Simulation summary

Cl substituting for C (2-fold site) in Mg2C3 (P21/c) (1 in 18) was studied in MGGAC (remark: doubtful), where its calculated max. energy gap near E_F equals 1.115 eV.
Within HISS, an arsenic-for-phosphorus substitution (As_{P}) (10-fold site) in Cs3RbCu2P2 (Pm, monoclinic) (1 of 8 replaced) is found to have a calculated max. energy gap near E_F of 1.719 eV and a calculated E_LUMO − E_HOMO of 1.719 eV.
A neutral tellurium monovacancy (V_{Te}) in CoTeBr (Cm, monoclinic) (supercell size: 36 atoms) was studied in DFT (r2SCAN) (remark: doubtful), where its calculated max. energy gap near E_F equals 0.349 eV and its calculated E_LUMO − E_HOMO equals 0.250 eV.
A vanadium-for-zirconium substitution in a sheet of Hf2ZrS4Se2 (1 of 4 replaced) was studied in hybrid DFT (HSE06) (remark: doubtful), where its calculated max. energy gap near E_F equals 1.213 eV and its calculated E_LUMO − E_HOMO equals 1.213 eV.
Within r2SCAN0+SOC, a neutral lead-on-tin antisite defect (Pb_{Sn}) (next to 1 Se and 5 Te) in Pb2SnSeTe2 (P1, triclinic) (supercell size: 24 atoms) (remark: doubtful: the cells may differ in a second way, such as a distortion that only some of them made, so their differences needn't come from the stated change) is found to have a calculated max. energy gap near E_F of 0.270 eV and a calculated E_LUMO − E_HOMO of 0.270 eV.
Within rev-vdW-DF2, an antimony-for-tellurium substitution (Sb_{Te}) (next to 4 Cd) in PbCd3Se2Te2 (Cm, monoclinic) (1 of 8 replaced) is found to have a calculated max. energy gap near E_F of 0.719 eV and a calculated E_LUMO − E_HOMO of 0.000 eV.
Within hybrid DFT (HSE06), a rhenium-for-germanium substitution (Re_{Ge}) in beta-germanium nitride (P63/m, hexagonal) (1 of 18 replaced) is found to have a calculated max. energy gap near E_F of 1.545 eV, a calculated E_LUMO − E_HOMO of 1.457 eV and a net spin magnetisation per cell of 1 μB.
A germanium-for-sulfur substitution (Ge_{S}) in zinc-blende cadmium sulfide (1 of 16 replaced) was studied in hybrid DFT (HSE06) (remark: doubtful: the run may have ended in a false, metastable or unconverged electronic or spin state), where its calculated max. energy gap near E_F equals 0.553 eV and its calculated E_LUMO − E_HOMO equals 0.132 eV. When undoped CdS (zincblende, F-43m) is measured, the band gap is 2.4 eV (300 K, direct).
A silicon-for-titanium substitution (Si_{Ti}) in rhombohedral barium titanate (x_Si = 7.14%) was studied in DD-RSH-CAM, where its calculated max. energy gap near E_F equals 5.263 eV and its calculated E_LUMO − E_HOMO equals 5.263 eV. In experiments on undoped BaTiO3 (tetragonal perovskite), the band gap is 3.2 eV (approximate value).
Within HSEsol, tetradymite-type Sb2SeTe2 is found to have a calculated max. energy gap near E_F of 0.365 eV and a calculated E_LUMO − E_HOMO of 0.365 eV. Measurements on Sb2SeTe2 (R-3m) find a band gap of 0.34 eV (296 K, optical transmission).
An aluminum-for-germanium substitution (Al_{Ge}) in Cs2GeF2Cl4 (I4/mmm, tetragonal) (1 of 4 replaced) was studied in DFT (r2SCAN), where its calculated max. energy gap near E_F equals 3.488 eV and its calculated E_LUMO − E_HOMO equals 0.000 eV.
Within hybrid DFT (HSE06), a neutral arsenic monovacancy (V_{As}) (4-fold site) in KMg2Cd2As3 (R-3m, rhombohedral) (supercell size: 32 atoms) is found to have a calculated max. energy gap near E_F of 0.356 eV and a calculated E_LUMO − E_HOMO of 0.000 eV.
Ga5AlN5As (P3, trigonal) was studied in rMS-RPBEl, where its calculated max. energy gap near E_F equals 1.343 eV and its calculated E_LUMO − E_HOMO equals 1.343 eV.
A gallium-for-indium substitution (Ga_{In}) in K3InP2 (Ibam, orthorhombic) (x_Ga = 25%) was studied in DFT-PBEsol, where its calculated max. energy gap near E_F equals 0.812 eV and its calculated E_LUMO − E_HOMO equals 0.812 eV.
Within DFT (r2SCAN), an iridium-for-tellurium substitution (Ir_{Te}) (3-fold site) in digallium pentatelluride (I4/m, tetragonal) (1 of 20 replaced) is found to have a calculated max. energy gap near E_F of 0.725 eV and a calculated E_LUMO − E_HOMO of 0.000 eV. Measurements on Ga2Te5 (I4/m) find a smallest direct gap of 1.36 eV (film, optical absorption corrected for scattering).
Within r2SCAN+SOC, a neutral P vacancy in Na4Ag2PSb (Amm2) (32-atom cell) is found to have a calculated max. energy gap near E_F of 0.660 eV and a calculated E_LUMO − E_HOMO of 0.000 eV.
Within N12, a bromine-for-sulfur substitution (Br_{S}) in MgHgS2 (I-42d, tetragonal) (1 of 16 replaced) is found to have a calculated max. energy gap near E_F of 1.457 eV and a calculated E_LUMO − E_HOMO of 0.000 eV.
Within hybrid DFT (HSE06), a gold-for-silver substitution (Au_{Ag}) (site 1 of 2) in Ag2InAlTe4 (I-4, tetragonal) (1 of 10 replaced) is found to have a calculated max. energy gap near E_F of 1.446 eV and a calculated E_LUMO − E_HOMO of 1.446 eV.
A gallium-for-lead substitution (Ga_{Pb}) in TiPdPb (F-43m, cubic) (1 of 8 replaced) was studied in DFT (r2SCAN) (remark: doubtful), where its calculated max. energy gap near E_F equals 0.396 eV.
Within hybrid DFT (HSE06), a gallium-for-zinc substitution (Ga_{Zn}) in chalcopyrite zinc germanium phosphide (I-42d, tetragonal) (1 of 10 replaced) is found to have a calculated max. energy gap near E_F of 1.883 eV and a calculated E_LUMO − E_HOMO of 0.000 eV. Experimentally, undoped ZnGeP2 (chalcopyrite, I-42d) has a band gap of 2.2 eV (0 K, direct).
Within hybrid DFT (HSE06), a neutral cadmium monovacancy (V_{Cd}) (site 5 of 5) in PbCd5S2Se4 (Cm, monoclinic) (supercell size: 36 atoms) is found to have a calculated max. energy gap near E_F of 0.890 eV and a calculated E_LUMO − E_HOMO of 0.690 eV.
Within r2SCAN+rVV10, a molybdenum-for-tungsten substitution (Mo_{W}) (site 1 of 4) in W4STe7 (P1, triclinic) (1 of 8 replaced) is found to have a calculated max. energy gap near E_F of 0.699 eV and a calculated E_LUMO − E_HOMO of 0.699 eV.
Within CAM-B3LYP, alpha-beryllium oxide is found to have a calculated max. energy gap near E_F of 13.23 eV and a calculated E_LUMO − E_HOMO of 13.23 eV. As measured, it has a band gap of 10.6 eV (wurtzite).
A germanium-for-arsenic substitution (Ge_{As}) (site 3 of 5) in Ga7P2As5 (Cm, monoclinic) (1 of 10 replaced) was studied in rev-vdW-DF2, where its calculated max. energy gap near E_F equals 0.388 eV and its calculated E_LUMO − E_HOMO equals 0.000 eV.
A silicon-for-gallium substitution (Si_{Ga}) (site 3 of 3) in In2Ga3Al2N7 (Cm, monoclinic) (x_Si = 11.1%) was studied in hybrid DFT (HSE06), where its calculated max. energy gap near E_F equals 2.186 eV and its calculated E_LUMO − E_HOMO equals 0.000 eV.
Within hybrid DFT (HSE06), Ag2HgGeS2Se2 (C2, monoclinic) is found to have a calculated max. energy gap near E_F of 0.951 eV and a calculated E_LUMO − E_HOMO of 0.951 eV.
Within HSEsol, a neutral silver monovacancy (V_{Ag}) (4-fold site) in Ag5InF8 (I-4, tetragonal) (supercell size: 28 atoms) (remark: doubtful) is found to have a calculated max. energy gap near E_F of 1.306 eV.
Within DD-r2SCANH, a neutral selenium-on-sulfur antisite defect (Se_{S}) (next to 1 Hg and 3 Zn) in HgZnSSe (Pm, monoclinic) (supercell size: 32 atoms) is found to have a calculated max. energy gap near E_F of 1.174 eV and a calculated E_LUMO − E_HOMO of 1.174 eV.
B3Si (Imma) was studied in B3LYP, where its calculated max. energy gap near E_F equals 2.604 eV and its calculated E_LUMO − E_HOMO equals 2.604 eV. Experimentally, it has a band gap of 2.0 eV (diffuse reflectance).
SrMnF6 (R-3m, rhombohedral) was studied in LDA+U, where its calculated max. energy gap near E_F equals 2.869 eV and its calculated E_LUMO − E_HOMO equals 2.869 eV.
Within hybrid DFT (HSE06), a sulfur-for-oxygen substitution (S_{O}) (site 4 of 4) in SrVSi2O7 (Cmcm, orthorhombic) (1 of 28 replaced) is found to have a calculated max. energy gap near E_F of 4.220 eV, a calculated E_LUMO − E_HOMO of 4.220 eV, a net spin magnetisation per cell of 4 μB and a largest local magnetic moment (spin contribution) of 0.777 μB.
tetragonal perovskite strontium hafnate was studied in WC, where its calculated max. energy gap near E_F equals 3.990 eV and its calculated E_LUMO − E_HOMO equals 3.990 eV. Measurements on SrHfO3 (cubic perovskite, Pm-3m) find a band gap of 6.1 eV.